Simulation summary

| Formula | Space group | Case | lab value | Theory | Remark | Result |
|---|---|---|---|---|---|---|
| trigonal intermetallic FeNi5 | P-3m1, #164 | - | - | PET-OMat-S (machine-learned potential) | without LO-TO splitting | top zone-centre optical mode 300 cm^-1 |
| tetragonal Ba2ZrTiO6 (barium zirconium titanium oxide) | P4/mmm, #123 | +1% equibiaxial strain in (110) | - | PBEsol | - | electron effective mass 0.61 mₑ |
| orthorhombic ScInAlN3 (scandium indium aluminum nitride) | Imm2, #44 | uniaxially strained by +2.4% along [001] | - | revPBE | - | theoretical band-gap energy 1.9 eV |
| monoclinic GeSiO4 | P21/c, #14 | - | - | PBEsol | - | atomic volume 9 Å3/atom |
| orthorhombic InGa3Sb4 (indium gallium antimonide) | Amm2, #38 | - | - | r2SCAN | - | frequency of the lowest Γ-point optical mode (negative values denote imaginary frequencies) 36.53 cm^-1 |
| CsCl-type CuZr | - | - | CuZr (amorphous): bulk modulus = 121.5 GPa (ultrasonic velocity) | PET-OMat-S (machine-learned potential) | - | K0 114 GPa |
| hexagonal Zr3O (zirconium oxide) | P6322, #182 | uniaxially strained by -1.5% along [11-20] | - | PBE | - | N(E) within ~0.2 eV of EF 0.698 states/eV per atom; total energy per atom referenced to zero strain 1.596 meV per atom; axial stress under uniaxial loading (tensile positive) -1.791 GPa |
| trigonal HgCdSTe | P3m1, #156 | +1.6% (0001) biaxial strain, out-of-plane dimension fixed | - | PBE | - | theoretical band-gap energy 0.0 eV |
| orthorhombic Hf2Sr2SiCl5 | Immm, #71 | -0.5% equibiaxial strain in (010) | - | PBEsol | - | atomic volume 23 Å3/atom |
| hexagonal Sr3BPO3 | P63/mmc, #194 | lattice parameters set to Ba3BPO3 values | - | PBEsol | - | K0 31 GPa |
| InAlSeTe | P3m1 | +1.6% biaxial strain in the (0001) plane | - | GLLB-SC | - | electron effective mass 0.15 mₑ |
| tetragonal CoNi4Si10 (cobalt nickel silicide) | I4/m, #87 | - | - | GFN1-xTB (tight binding) | - | atomic volume 15 Å3/atom |
| orthorhombic TaMo3C4 (tantalum molybdenum carbide) | Cmmm, #65 | - | - | PBE | - | theoretical band-gap energy 0.0 eV |
| thortveitite-type Lu2Si2O7 | - | - | optical gap = 7.15 eV (10 K, exciton peak in synchrotron VUV luminescence excitation) | PBE | - | theoretical direct gap Eg,dir 4.849 eV |
| Re2TaS5Se | - | two-dimensional crystal, in-plane uniaxial ε = -1.2%, ⊥ shortest lattice translation | - | r2SCAN | doubtful: the average over energy may be far from the value at the Fermi level itself, and can even change the other way | N(E) within ~0.2 eV of EF 0.374 states/eV per atom |
| orthorhombic HfWO5 (hafnium tungsten oxide) | Pmm2, #25 | P = 8 GPa | - | SevenNet-l3i5 (machine-learned potential) | doubtful | atomic volume 14 Å3/atom |
| trigonal Cd2PI | P3m1, #156 | -1.6% equibiaxial strain in (0001) | - | rev-vdW-DF2 | without LO-TO splitting | top zone-centre optical mode 291 cm^-1 |
| CuAlO2 | P3m1 | - | CuAlO2 (R-3m): volume = 10.04 Å³/atom (diffraction) | r2SCAN | - | atomic volume 11 Å3/atom |
| monoclinic ZrTa2C3 (zirconium tantalum carbide) | C2/m, #12 | - | - | PBEsol | - | unit-cell parameter a 16.56 Å; unit-cell parameter b 3.190 Å; lattice parameter c 5.523 Å; volumetric mass density 11.81 g/cm^3; mean NN distance 2.233 Å; conventional unit cell angle β 109.4 ° |
| tetragonal Nb5Ge3 | - | -3% equibiaxial strain in (110) | - | LDA | - | N(E) within ~0.4 eV of EF 0.448 states/eV per atom |
| rhombohedral AsSbSTe2 | R3m, #160 | - | - | PBE+D3(BJ) | - | theoretical direct gap Eg,dir 0.313 eV |
| triclinic ScNb2VB4 (scandium niobium vanadium boride) | P1, #1 | - | - | SevenNet-0 (machine-learned potential) | - | energy relative to the Amm2 ordering 5.176 meV per atom |
| hexagonal ZrN (zirconium nitride) | P63/mmc, #194 | -0.8% equibiaxial strain in (0001) | - | PET-OMAD-S (machine-learned potential) | without LO-TO splitting | top zone-centre optical mode 631 cm^-1 |
| GeTe | - | two-dimensional crystal | - | PBE | without LO-TO splitting | top zone-centre optical mode 197 cm^-1 |
| hexagonal Na5LiSe3 (sodium lithium selenide) | P-62m, #189 | P = 2 GPa | - | HSE06@PBE | - | theoretical band-gap energy 1.8 eV |
| tetragonal Zr3TiO8 (zirconium titanium oxide) | I-42m, #121 | lattice parameters set to HfZr3O8 values | - | PBE | - | theoretical band-gap energy 3.3 eV |
| cubic PrO2 | - | P = 4 GPa | - | PBEsol+U | without LO-TO splitting | top zone-centre optical mode 634 cm^-1 |
| orthorhombic HfTiO4 (hafnium titanium oxide) | P21212, #18 | - | - | PBEsol | - | hole effective mass (harmonic mean over directions) 1.982 mₑ |
| NiCo2S4 | Fd-3m | +1.5% biaxial strain in the (001) plane, other dimensions held | - | PBE | - | N(E) within ~0.4 eV of EF 0.574 states/eV per atom |
| trigonal ZnBeSeTe | P3m1, #156 | +3% (0001) biaxial strain, out-of-plane dimension fixed | - | PBEsol | - | hole effective mass (harmonic mean over directions) 0.289 mₑ; total energy per atom referenced to zero strain 15.32 meV per atom; avg. in-plane stress (+ = tension) 3.666 GPa |
| SnTi2O6 | C2 | +1% biaxial strain in the (001) plane | - | PBEsol | - | longest Ti–X distance (X = first-shell neighbor) 1.815 Å; εzz (z normal to the (001) plane) 0.166 % |
| monoclinic PtHfS2Se2 | Pm, #6 | - | - | WC | - | electron effective mass 0.49 mₑ |